DFT results

With r²SCAN, we obtain for Co2Pt3 in I4/mmm a G-modulus of 99 GPa and a Young's modulus (Y) of 260 GPa. With r2SCAN+rVV10, we obtain for triclinic In31MoSbSn15Te16 in P1, No. 1 a G-modulus of 16 GPa and a Young's modulus (Y) of 41 GPa. Calculations on hexagonal NOTi2 in P-62m, No. 189 with r²SCAN yield a G-modulus of 113 GPa and a Young's modulus (Y) of 291 GPa. With r2SCAN+rVV10, we obtain for InGaAs2 in Pmn21 a G-modulus of 36 GPa and a Young's modulus (Y) of 92 GPa. With r2SCAN+D4, we obtain for Bi2Po3 in C2/m a G-modulus of 14 GPa and a Young's modulus (Y) of 35 GPa. Calculations on triclinic Ag8Au2Br30Te5 in P-1, No. 2 with r²SCAN yield a G-modulus of 4 GPa and a Young's modulus (Y) of 10 GPa. Calculations on monoclinic Mo32O47 in C2, No. 5 with r2SCAN+U yield a G-modulus of 59 GPa and a Young's modulus (Y) of 161 GPa. Calculations on TiS2 in C2/m with r2SCAN+rVV10 yield a G-modulus of 18 GPa and a Young's modulus (Y) of 44 GPa. Calculations on tetragonal Cu2I4Mg in I-42m, No. 121 with r2SCAN+rVV10 yield a G-modulus of 11 GPa and a Young's modulus (Y) of 29 GPa. Calculations on tetragonal Cr4Gd4O20Si in I4_1/amd, No. 141 with r²SCAN yield a G-modulus of 36 GPa and a Young's modulus (Y) of 97 GPa. With r²SCAN, we obtain for beta-tungsten a G-modulus of 145 GPa and a Young's modulus (Y) of 377 GPa. In the lab, W (Im-3m) shows a Young's modulus of 407 GPa (wire). In the lab, W (bcc, Im-3m) shows a shear modulus of 160 GPa (polycrystal). With r2SCAN+U, we obtain for triclinic Mo7O24P6 in P-1, No. 2 a G-modulus of 54 GPa and a Young's modulus (Y) of 142 GPa. With r²SCAN, we obtain for tetragonal scandium diboride (ScB2) in I4_1/amd, No. 141 a G-modulus of 186 GPa and a Young's modulus (Y) of 424 GPa. In experiments on ScB2 (P6/mmm), the Young's modulus is 480 GPa (experiment quoted from Levchenko et al.). Calculations on cubic antiperovskite AlLa3N with r²SCAN yield a G-modulus of 45 GPa and a Young's modulus (Y) of 112 GPa. Calculations on Mg2Co2NiSi in Cmcm with GGA-PBEsol yield a G-modulus of 76 GPa and a Young's modulus (Y) of 194 GPa. With r2SCAN+rVV10, we obtain for triclinic lithium dimolybdate (Li2Mo2O7) in P-1, No. 2 a G-modulus of 23 GPa and a Young's modulus (Y) of 59 GPa. With r2SCAN+U+rVV10, we obtain for triclinic MoO6W in P-1, No. 2 a G-modulus of 50 GPa and a Young's modulus (Y) of 113 GPa. Calculations on tetragonal Ga2ZnZr in P4_2/mmc, No. 131 with r²SCAN yield a G-modulus of 74 GPa and a Young's modulus (Y) of 182 GPa. With r²SCAN, we obtain for tetragonal Be2CGeN4 in I-4, No. 82 a G-modulus of 203 GPa and a Young's modulus (Y) of 482 GPa. With r2SCAN+rVV10, we obtain for triclinic Ba2H4Pd in P1, No. 1 a G-modulus of 15 GPa and a Young's modulus (Y) of 39 GPa. With GGA-PBEsol, we obtain for tetragonal Ni6SnTe2 in I4mm, No. 107 a G-modulus of 53 GPa and a Young's modulus (Y) of 141 GPa. Calculations on triclinic Na13Nb4O17 in P-1, No. 2 with r²SCAN yield a G-modulus of 47 GPa and a Young's modulus (Y) of 117 GPa. With r²SCAN, we obtain for tetragonal AlCoIr6 in P4/mmm, No. 123 a G-modulus of 150 GPa and a Young's modulus (Y) of 388 GPa. Calculations on Ra5Hg3Sb in I4/mmm with r2SCAN+D4 yield a G-modulus of 11 GPa and a Young's modulus (Y) of 28 GPa.